Simulation summary

DFT (r2SCAN) run on hexagonal HfRuC (No. 189) finished: electronic density of states near the Fermi level (within about 0.2 eV) = 0.472 states/eV per atom
r2SCAN0 run on orthorhombic Ba3CaTe4 (No. 65), +2% biaxial strain parallel to (001) finished: calculated Eg = 3.17 eV
MACE-MPA-0 (machine-learned potential) run on monoclinic YAlSi2O7 (No. 5) finished: min. optical phonon freq. at Γ (imag. as negative) = 110.5 cm⁻¹
rVV10+U run on Li2AlBSe4 (I-4) finished: CBM effective mass = 0.43 m_e
DFT (PBEsol) run on tetragonal HfNbRuZn (No. 139), strained +3.38% in shear between [001] and [110] finished: electronic density of states near the Fermi level (within about 0.2 eV) = 0.733 states/eV per atom, total energy per atom referenced to zero strain = 3.687 meV per atom, stress in shear = 2.224 GPa
rSCAN run on IrAl (P3m1) finished: electronic density of states near the Fermi level (within about 0.2 eV) = 0.532 states/eV per atom
RS-DDH run on tetragonal Ga4GeAs2Se (No. 121) finished: calculated Eg = 0.93 eV
MACE-MPA-0 (machine-learned potential) run on rhombohedral In5AlSb6 (No. 146) finished: atomic volume = 34.9 Å³ per atom
r2SCAN+D4 run on tetragonal Ga3B4P7 (No. 119), -1% biaxial strain parallel to (100) finished: total energy per atom referenced to zero strain = 2.967 meV per atom, half-trace of the in-plane stress tensor (compression negative) = -3.236 GPa
PET-OMat-S (machine-learned potential) run on orthorhombic Ba2Pt3Ga (No. 25) finished: atomic volume = 26.9 Å³ per atom
r2SCAN+SOC run on Rb2InBiBr4Cl2 (P1) (remark: doubtful: it includes the strain energy of another functional's geometry) finished: energy of mixing ΔE_mix (reference states: Rb2InBiCl6 and Rb2InBiBr6, both in space group R3) = 0.357 meV per atom
hybrid DFT (HSE06) run on trigonal ZrTaAlC (No. 164) finished: electronic density of states near the Fermi level (within about 0.2 eV) = 0.261 states/eV per atom
DFT-LDA run on trigonal HfMo3Ga2C2 (No. 156) finished: enthalpy of formation = -0.37 eV per atom
WC run on bcc lithium metal finished: electronic density of states near the Fermi level (within about 0.2 eV) = 0.483 states/eV per atom, average electron speed at the Fermi level = 8.440 10⁵ m/s, intraband plasma frequency ωp (isotropic average) = 6.654 eV, orientation-averaged ρλ product = 9.645 10⁻¹⁶ Ω m²; vs experimental value: plasma energy = 6.4 eV (by fitting optical data)
hybrid DFT (HSE06) run on trigonal mercury(II) bromide (No. 156) (remark: doubtful: it includes the strain energy of another functional's geometry) finished: enthalpy of formation = -0.57 eV per atom; vs experimental value: HgBr2 (Cmc21): formation enthalpy = -169.45 kJ/mol (298 K)
DFT (PBEsol) run on tetragonal Zr2Co (No. 139) finished: atomic volume = 17.6 Å³ per atom; vs experimental value: Zr2Co (I4/mcm): volume = 18.62 Å³/atom (diffraction)
hybrid DFT (HSE06) run on tetragonal Nb4Mn (No. 87), +3% biaxial strain parallel to (001) finished: electronic density of states near the Fermi level (within about 0.2 eV) = 0.690 states/eV per atom, total energy per atom referenced to zero strain = 24.35 meV per atom, half-trace of the in-plane stress tensor (compression negative) = 7.758 GPa
TM run on orthorhombic iron diselenide, under an applied pressure of 2 GPa finished: atomic volume = 15.9 Å³ per atom; vs experimental value: FeSe2 (Pnnm) at ambient pressure: volume = 16.52 Å³/atom (198 K, diffraction)
DFT (PBEsol) run on rhombohedral Pb3Mg2S5 (No. 166) finished: atomic volume = 22.4 Å³ per atom
BEEF-vdW run on tetragonal lithium tetrachlorogallate (No. 82) (remark: doubtful: it relaxed to a cell whose proportions differ from the given one's by over 8%) finished: calculated smallest direct gap = 4.670 eV
DFT (r2SCAN) run on orthorhombic ScCoIr2B2 (No. 66), -2% biaxial strain parallel to (010) (remark: without LO-TO splitting) finished: highest Γ-point phonon frequency = 880 cm⁻¹
MACE-MPA-0 (machine-learned potential) run on trigonal Mg2Y2LuIn (No. 164) finished: single-crystal elastic constant C44 = 24.21 GPa, maximum phonon frequency at Γ (simulation cell) = 214.7 cm⁻¹, energy of mixing ΔE_mix (reference states: Mg2Y3In and Mg2Lu3In, both in space group P-3m1) = -1.769 meV per atom, Voigt-Reuss-Hill Poisson ratio ν_VRH = 0.270, aggregate compressional wave velocity VP = 4.027 km s⁻¹, vt (polycrystal) = 2.262 km s⁻¹
hybrid DFT (HSE06) run on ZnGa3Al4 (Imm2) (remark: doubtful: it includes the strain energy of another functional's geometry) finished: enthalpy of formation = 0.09 eV per atom
DFT-LDA run on tetragonal TiRhPtAl (No. 119), same cell size and shape as TiCoPtAl (remark: doubtful: the average over energy may be far from the value at the Fermi level itself, and can even change the other way) finished: electronic density of states near the Fermi level (within about 0.2 eV) = 0.492 states/eV per atom